Calculated properties

[GGA-PBEsol] Ti-Ag compound TiAg3 in I4/mmm: volume = 16.5 Å3/atom
[PET-MAD-S 1.6 (machine-learned potential)] SnTe (tin telluride) in P63/mmc: volume = 33.1 Å3/atom [measured: SnTe (Fm-3m): volume 31.45 Å³/atom (diffraction)]
[PET-OMat-S (machine-learned potential)] Hf6Si2BC in C2/m: volume = 16.9 Å3/atom
[r²SCAN] Hf-V-Mn compound HfV6Mn2 in C2/m: volume = 13.4 Å3/atom
[GGA-PBEsol] Ti2RuCoSb2 (titanium ruthenium cobalt antimonide) in R3m: volume = 17.6 Å3/atom
[mBEEF] Pd-Cu-Ga compound PdCuGa2 in P4/mmm: volume = 13.8 Å3/atom
[r²SCAN] SrMoWS6 (strontium molybdenum tungsten sulfide) in C2: volume = 23.8 Å3/atom
[SevenNet-0 (machine-learned potential)] Ba-Pd-Ga compound BaPdGa in P21/c: volume = 27.8 Å3/atom
[rVV10] HfZrS4 in P-3m1: volume = 22.9 Å3/atom
[GGA-PBEsol] full-Heusler Ru2SnZr: volume = 16.3 Å3/atom
[rVV10] Xe (xenon) in Im-3m, P = 2 GPa: volume = 45.9 Å3/atom
[SCAN] CsLuCdS3 in Cmcm: volume = 27.8 Å3/atom
[HSE] Cu2SiS2Te in Imm2: volume = 20.6 Å3/atom
[HSE] CdHgS2 (cadmium mercury sulfide) in Pmc21: volume = 25.7 Å3/atom
[GGA-PBEsol] Sc5RhPd4 in P4/mmm: volume = 17.1 Å3/atom
[MACE-MPA-0+D3(BJ) (machine-learned potential)] AsS (arsenic monosulfide) in C2/c, P = 3 GPa: volume = 21.8 Å3/atom [measured: AsS (C2/c) at ambient pressure: volume 25.08 Å³/atom (diffraction)]
[r²SCAN] Ba-Ni-Cu compound BaNiCu2 in R3m, biaxially strained by +1% in the (0001) plane: volume = 20.9 Å3/atom
[r2SCAN+D3(BJ)] ZrPtSe2Te2 in P-3m1: volume = 26.2 Å3/atom
[SevenNet-0 (machine-learned potential)] Be2Zn3S5 (beryllium zinc sulfide) in R3m, P = 2.5 GPa: volume = 17.3 Å3/atom
[GGA-PBEsol] BaCdF8H4 in F222: volume = 12.4 Å3/atom
[GGA-PBEsol] In5GaTe8 (indium gallium telluride) in I-4: volume = 31.7 Å3/atom
[GGA-PBEsol] Mn6GaGe (manganese gallium germanide) in P4/mmm, biaxially strained by -1% in the (100) plane: volume = 11.9 Å3/atom
[GGA-PBEsol] Zr5Au4Co in P4/mmm: volume = 18.3 Å3/atom
[GGA-PBEsol] SrPb5Te6 (strontium lead telluride) in C2/m, biaxially strained by -1.5% in the (001) plane: volume = 33.6 Å3/atom